Task: estimate the r2SCAN result for the strontium chromium iron oxide Sr4CrFeO6 in No. 12 (-0.8% axial strain in the [001] direction).
Answer: cell parameter a 5.283 Å, lattice constant b 13.00 Å, unit cell dimension c 5.223 Å, mass density 5.157 g/cm^3, mean NN distance 2.164 Å and min. Sr–1NN distance 2.513 Å

In the lab, unstrained IrSn4 (I41/acd) shows a band gap of 0 eV (a metal, no gap).
Q: What does r2SCAN give for IrSn4 intermetallic in No. 68 ([001] axis strained by +2%, remaining dimensions unchanged)?
A: The calculated band gap Eg is 0.00 eV.